Q: What does GGA-PBE give for Ge1 O4 Zr1 [C2/m] (remark: doubtful: it includes the strain energy of another functional's geometry)?
A: The formation energy per atom is -2.46 eV/atom.

Task: estimate the WC result for Si1 Ti1 [Cmmm] (remark: doubtful: it includes the strain energy of another functional's geometry).
Answer: formation energy per atom -0.61 eV/atom
When Si1 Ti1 (Pnma) is measured, the formation enthalpy is -39.2 kcal/mol (298 K).

Task: estimate the GGA-PBE result for beta-GaAlO3 [C2/m].
Answer: formation energy per atom -2.43 eV/atom

Task: estimate the revPBE result for As1 Na3 Se4 [P-42_1c].
Answer: formation energy per atom -0.74 eV/atom

Q: What does GGA-PBE give for Zn4SnGe3O12 [Cm]?
A: The formation energy per atom is -1.49 eV/atom.

Task: estimate the r²SCAN+rVV10 result for Si1 Sn1 [Imm2].
Answer: formation energy per atom 0.22 eV/atom

Q: What does LDA give for Ge1 Pb1 Sn4 Te6 [C2/m]?
A: The formation energy per atom is -0.25 eV/atom.

Q: What does MACE-MPA-0 (machine-learned potential) give for Al1 Co1 Mn1 Si1 [F-43m]?
A: The formation energy per atom is -0.45 eV/atom.

Q: What does GGA-PBEsol give for Hf1 Mo1 O8 Ti1 Zr1 [P2]?
A: The formation energy per atom is -2.97 eV/atom.

Task: estimate the GGA-PBE result for C3 Ge1 Sn4 [P-43m].
Answer: formation energy per atom 0.78 eV/atom

Q: What does GGA-PBEsol give for Cu2SnS3 [Cc]?
A: The formation energy per atom is -0.37 eV/atom.
Measurements on it find a formation enthalpy of -264 kJ/mol (from its formation enthalpy from sulphides).

Q: What does PBE+D3(BJ) give for a 2D slab of Mo1 S4 Zr1 [Pmmn] (1 monolayer)?
A: The formation energy per atom is -1.03 eV/atom.

Task: estimate the GGA-PBEsol result for Li1 Na1 Se4 Y2 [C2/m].
Answer: formation energy per atom -1.72 eV/atom

Q: What does GGA-PBEsol give for Br3 Cs1 V1 [P6_3/mmc] (remark: not the ground state)?
A: The formation energy per atom is -1.37 eV/atom.

Q: What does GGA-PBE give for Mg2 Pt1 Si1 [P6_3/mmc] (remark: doubtful: it includes the strain energy of another functional's geometry)?
A: The formation energy per atom is -0.53 eV/atom.

Q: What does PET-OMAD-S (machine-learned potential) give for a 2D slab of Nb1 Pd1 Se6 Ta1 [Cm] (1 monolayer) (remark: doubtful: it includes the strain energy of another functional's geometry)?
A: The formation energy per atom is -0.71 eV/atom.

Q: What does r²SCAN+rVV10 give for Hf2 Se6 Ti1 [C2/m] (remark: doubtful: it includes the strain energy of another functional's geometry)?
A: The formation energy per atom is -1.46 eV/atom.

Q: What does PBE+D3(BJ) give for La1 Pb2 Sn1 [P4/mmm]?
A: The formation energy per atom is -0.55 eV/atom.

Q: What does GGA-PBEsol give for ZrMn2 Laves phase?
A: The formation energy per atom is -0.23 eV/atom.
In experiments on ZrMn2 (P63/mmc), the formation enthalpy is -66.6 kJ/mol (high-temperature drop calorimetry).

Task: estimate the SevenNet-0 (machine-learned potential) result for MgCdSn2O6 [Pmc21].
Answer: formation energy per atom -1.74 eV/atom

Q: What does PET-OMAD-S (machine-learned potential) give for Ge2 Pb1 Si3 Sn2 [Fmm2]?
A: The formation energy per atom is 0.16 eV/atom.

Task: estimate the RPBE result for Ge1 Mg2 O6 Si1 [Cm].
Answer: formation energy per atom -2.22 eV/atom

Q: What does PET-MAD-S 1.6 (machine-learned potential) give for As2 Bi1 Mg6 Sb1 [Fmm2]?
A: The formation energy per atom is -0.55 eV/atom.

Task: estimate the GGA-PBEsol result for Cd3 Se3 Te1 Zn1 [R3m].
Answer: formation energy per atom -0.48 eV/atom